Calculated properties

Within r²SCAN+rVV10, Bi<sub>6</sub>CdTe<sub>4</sub> (space group P3m1, #156) is found to have a shear modulus of 16 GPa and a Young's modulus of 41 GPa.

tetragonal pentamolybdenum trisilicide was studied in PBEsol, where its shear modulus equals 88 GPa and its Young's modulus equals 236 GPa. Measurements on it find a shear modulus of 126 GPa (single crystal, average of single-crystal elastic constants) and a Young's modulus of 323 GPa (single crystal, average of single-crystal elastic constants).